Computed values

| compound | space group | case | observed | theory | remark | result |
|---|---|---|---|---|---|---|
| B2 RuGa | Pm-3m | - | - | SevenNet-l3i5 (machine-learned potential) | - | Voigt–Reuss–Hill shear modulus 34.27 GPa; aggregate Young's modulus Y (VRH) 97.26 GPa; stiffness matrix element C11 265.9 GPa; stiffness matrix element C12 167.1 GPa; stiffness matrix element C44 26.72 GPa; Poisson's ratio ν$_H$ in the Hill approximation 0.419 |
| Ga4P3N | Cm | -1.2% biaxial strain in the (010) plane | - | GGA-PBE | - | strain-induced change in total energy 3.250 meV/atom; mean in-plane stress (negative in compression) -2.359 GPa |
| Mg3ZnO4 | Pmmm | -2% uniaxial strain along [100] | - | rigid-ion Morse (force field) | - | strain-induced change in total energy 3.246 meV/atom; σ (uniaxial, tension positive) -5.605 GPa |
| CsK3Cl4 | Pm-3m | +1.6% biaxial strain in the (001) plane | - | GGA-PBE | - | lowest zone-center optical phonon frequency (negative if imaginary) 34.42 cm⁻¹ |
| orthorhombic TaMo₂ReS₈ | Imm2, No. 44 | - | - | optB88-vdW | doubtful | m$_e$* 0.82 m₀ |
| Ba$_2$ZrSnO$_6$ | P4/mmm, #123 | - | - | LDA | - | volume 14 Å³/atom |
| Nb$_2$CN | Imma, #74 | - | - | LDA | - | electronic density of states near the Fermi level (within about 0.4 eV) 0.434 states/eV per atom |
| Ag$_3$Bi$_2$PSe$_6$ | P$\bar{3}$m1, #164 | - | - | GGA-PBE | - | calculated energy gap 0.0 eV |
| Na3SbSeS3 | R3m | - | - | PBE+D3 | doubtful | m$_e$* 0.78 m₀ |
| cubic BaFeO$_3$ | Pm$\bar{3}$m, #221 | - | BaFeO3 (R3m): volume = 13.08 Å³/atom (293 K, diffraction) | GGA-PBEsol | - | volume 12 Å³/atom |
| alpha-Si$_3$N$_4$ | - | - | formation enthalpy = -850.9 kJ/mol (α) | PBE+D3(BJ) | doubtful: it includes the strain energy of another functional's geometry | formation energy per atom -1.3 eV/atom |
| orthorhombic SnF$_2$ | - | -1% uniaxial strain along [100] | - | rev-vdW-DF2 | - | longest center-to-vertex distance in the Sn coordination polyhedron 2.377 angstrom; mean transverse normal strain 0.270 % |
| Cd$_5$ZnS$_3$Se$_3$ | P3m1, #156 | -1% biaxial strain in the (0001) plane | - | GGA-PBE | - | calculated lowest direct band-gap energy E$_{dir}$ 0.639 eV |
| MgCu2-type SrAl2 | Fd-3m | - | - | PET-MAD-S 1.6 (machine-learned potential) | - | lowest zone-center optical phonon frequency (negative if imaginary) 136.3 cm⁻¹ |
| ScN | F$\bar{4}$3m, #216 | on the lattice of GaN | - | GGA-PBEsol | doubtful | reciprocal of the direction-averaged inverse hole effective mass 1.352 m₀ |
| La3ScO6 | P3m1 | - | - | SevenNet-0 (machine-learned potential) | - | formation energy per atom -3.4 eV/atom |
| Sr$_3$Nb$_2$TiO$_9$ | P$\bar{3}$m1, #164 | - | - | MACE-MPA-0 (machine-learned potential) | - | lowest zone-center optical phonon frequency (negative if imaginary) 64.64 cm⁻¹ |
| Sn$_2$GeSi$_3$N$_8$ | Pm, #6 | -2% biaxial strain in the (010) plane | - | GGA-PBE | - | strain-induced change in total energy 10.91 meV/atom; mean in-plane stress (negative in compression) -6.679 GPa |
| GeSiO$_3$ | Amm2, #38 | - | - | GGA-PBE | doubtful | reciprocal of the direction-averaged inverse hole effective mass 1.394 m₀ |
| ZnSnCd$_2$O$_4$ | I4mm, #107 | on the lattice of ZnSnGe2O4 | - | GGA-PBE | - | calculated energy gap 0.0 eV |
| Au4Ag | C2/m | - | - | GGA-PBEsol | - | d$_{min}$(Au–first shell) 2.862 angstrom; longest center-to-vertex distance in the Au coordination polyhedron 2.891 angstrom |
| GeSi11 | C2 | +1.5% shear strain between [100] and [010] | - | r²SCAN | - | mean nearest-neighbour distance 2.352 angstrom; d$_{min}$(Ge–first shell) 2.389 angstrom; longest center-to-vertex distance in the Ge coordination polyhedron 2.404 angstrom |
| BaSrRu$_2$O$_6$ | Imm2, #44 | - | - | GGA-PBE | - | longest center-to-vertex distance in the Sr coordination polyhedron 3.150 angstrom |
| ZrTi$_2$ | I4/mmm, #139 | - | - | GGA-PBEsol | - | electronic density of states near the Fermi level (within about 0.2 eV) 1.621 states/eV per atom |